Simulation summary

Q: What does r²SCAN give for the (110) surface of CsCl-type TlI (Pm-3m) (11.9 Å film)?
A: The surface energy is 0.13 J/m².

Q: What does rev-vdW-DF2 give for the (110) surface of Si (H-terminated 13.6 Å slab)?
A: The ionization energy is 4.69 eV.

Task: estimate the GGA-PBE result for a (001) film of FeCoNi (~12 Å thick, indexed on the ordered crystal's axes, outermost Fe replaced by Ru).
Answer: magnetic moment 1.43 μB per atom

Q: What does GGA-PBE give for Ge_Sb in layered perovskite Cs3Sb2Br9 (site fraction 1/4) (remark: doubtful: the moment doesn't fit the electron count, so bands are partly filled on this k-mesh)?
A: The net spin moment of the cell is 0.556 μB and the largest spin moment on one atom is 0.077 μB.

Q: What does r²SCAN give for Ta2WMo3C3N3 (P31m)?
A: The volume is 10.4 Å³ per atom.

Q: What does PW91 give for the (11-20) surface of ordered SnS0.5Te0.5 (#166) (6.4 Å slab) (remark: doubtful: it includes the strain energy of another functional's geometry)?
A: The surface energy is 0.39 J/m².

Task: estimate the r2SCAN+rVV10 result for BiSb3Te6 (#1).
Answer: calculated widest gap near the Fermi level 0.412 eV and calculated gap between filled and empty levels 0.412 eV
In experiments on BiSb3Te6 (alloy, R-3m), the band gap is 0.17 eV (FTIR absorption edge).

Task: estimate the GGA-PBE result for Ca2CuO2Cl2 (#139).
Answer: density of states within about 0.2 eV of the Fermi level 0.127 states/eV per atom